Cd2Zn2S3Se [Pm] by PBE → volume 23.9 Å³ per atom
ZnGeN2 [P3m1] by PET-OMat-S+D3(BJ) (machine-learned potential) → volume 11.7 Å³ per atom [experimental value: ZnGeN2 (Pna21): volume 11.40 Å³/atom (diffraction)]
ordered W0.5Mo0.5S2 [Pm] by PBE+D3(BJ) → volume 17.3 Å³ per atom
AlB2As3 [P3m1], -0.8% biaxial strain in the (0001) plane by r2SCAN+rVV10 → volume 17.0 Å³ per atom